Calculations on orthorhombic Sc₃SiB₆ (space group Pmma, no. 51) with r²SCAN yield a calculated VBM–CBM gap of 0.00 eV.
With r²SCAN, we obtain for high-pressure clinoenstatite (MgSiO₃) (space group C2/c, no. 15) a calculated VBM–CBM gap of 5.57 eV. Experimentally, MgSiO3 (enstatite, Pbca) has a band gap of 8.8 eV (300 K, normal-incidence specular reflectance).
With B3LYP, we obtain for tetragonal Lu₂Ge₂O₇ (space group P4₁2₁2, no. 92) a calculated VBM–CBM gap of 5.78 eV.
Calculations on monoclinic Al₂Mn₄Bi₂PbCaO₁₆ (space group Pm, no. 6) with r2SCAN+U+rVV10 yield a calculated VBM–CBM gap of 1.34 eV.
Calculations on triclinic yttrium molybdenum oxide YMo₃O₆ (space group P-1, no. 2) with HSE06 yield a calculated VBM–CBM gap of 0.00 eV.
Calculations on orthorhombic CuGe₂N₃ (space group Cmc2₁, no. 36) with HSE06 yield a calculated VBM–CBM gap of 1.53 eV.
Calculations on orthorhombic silver beryllium aluminum telluride AgBe₂AlTe₄ (space group Pmn2₁, no. 31) with HSE06 yield a calculated VBM–CBM gap of 2.44 eV.
Calculations on tetragonal tantalum molybdenum nitride TaMo₂N (space group P4/nmm, no. 129) with r²SCAN yield a calculated VBM–CBM gap of 0.00 eV.
Calculations on monoclinic Al₂₀Ga₆NiNa₂O₄₁ (space group C2/m, no. 12) with r²SCAN yield a calculated VBM–CBM gap of 1.65 eV.
Calculations on KScSe2 (space group R-3m) with DD-RSH-CAM with spin-orbit coupling yield a calculated VBM–CBM gap of 2.80 eV.
With r²SCAN, we obtain for Ta3WNi2 (space group Fmm2) a calculated VBM–CBM gap of 0.00 eV.
With HSE06, we obtain for monoclinic ordered W₀.₅Mo₀.₅O₃ (space group P2₁/m, no. 11) a calculated VBM–CBM gap of 0.00 eV.
Calculations on orthorhombic ScSbO₃ (space group Pnma, no. 62) with DD-r2SCANH with spin-orbit coupling yield a calculated VBM–CBM gap of 3.75 eV.
With HSE06+D3, we obtain for trigonal Ge₂As₂S₆ClF (space group P3, no. 143) a calculated VBM–CBM gap of 3.34 eV.
With G0W0 with spin-orbit coupling, we obtain for rhombohedral lithium scandium telluride LiScTe₂ (space group R-3m, no. 166) a calculated VBM–CBM gap of 1.37 eV.
Calculations on MgZn3O4 (space group Pmc21) with HSE06 yield a calculated VBM–CBM gap of 2.81 eV. Experimentally, MgZn3O4 (alloy, P63mc) has a band gap of 3.83 eV (film, optical absorption).
With BEEF-vdW, we obtain for orthorhombic potassium bismuth oxide KBiO₃ (space group Pnma, no. 62) a calculated VBM–CBM gap of 0.48 eV. In the lab, KBiO3 (phase not stated) shows a band gap of 2.04 eV.
With r2SCAN+rVV10, we obtain for orthorhombic Pt₂RuSb₂As₂Te₂ (space group Pbca, no. 61) a calculated VBM–CBM gap of 0.09 eV.
With r2SCANh, we obtain for Bi3GaTa11NbO36 (space group P1) a calculated VBM–CBM gap of 3.19 eV.
Calculations on PbCu16Be7Ge7SiSe32 (space group P-42m) with HSE06 yield a calculated VBM–CBM gap of 0.96 eV.
Calculations on rhombohedral Ho₁₄Si₄As₁₃ (space group R-3m, no. 166) (spin polarisation off) with r²SCAN (remark: 4f levels left out) yield a calculated VBM–CBM gap of 0.00 eV.
Calculations on monoclinic radium hafnium selenide RaHfSe₃ (space group C2/m, no. 12) with r²SCAN yield a calculated VBM–CBM gap of 0.36 eV.
With r2SCAN+rVV10, we obtain for Li6AcSb3 (space group Immm) a calculated VBM–CBM gap of 0.94 eV.
With HSE06+D3, we obtain for W4Sb(N2)(N3)23 (space group P1) a calculated VBM–CBM gap of 1.20 eV.
With r²SCAN, we obtain for monoclinic Al₂MgGeN₄ (space group Pc, no. 7) a calculated VBM–CBM gap of 3.78 eV.
Calculations on tetragonal zinc beryllium selenide ZnBeSe₂ (space group P-4m2, no. 115) with HSE06 yield a calculated VBM–CBM gap of 3.55 eV.
Calculations on orthorhombic cadmium zinc beryllium telluride CdZn₂BeTe₄ (space group Pmc2₁, no. 26) with G0W0 with spin-orbit coupling yield a calculated VBM–CBM gap of 2.58 eV.
With HSE06, we obtain for Mg3Sn3Sb2I12 (space group P3m1) a calculated VBM–CBM gap of 1.23 eV.
With r2SCANh, we obtain for trigonal strontium bismuth aluminum oxide Sr₃Bi₂Al₂O₃ (space group P3, no. 143) a calculated VBM–CBM gap of 1.56 eV.
Calculations on rhombohedral palladium sulfide Pd₃S₈ (space group R-3, no. 148) with r²SCAN yield a calculated VBM–CBM gap of 0.00 eV.
Calculations on cubic La-Au-Sn compound LaAuSn (space group F-43m, no. 216) with HSE06 yield a calculated VBM–CBM gap of 0.32 eV.
Calculations on LaGd5Al6O18 (space group P321) with HSE06 yield a calculated VBM–CBM gap of 6.29 eV.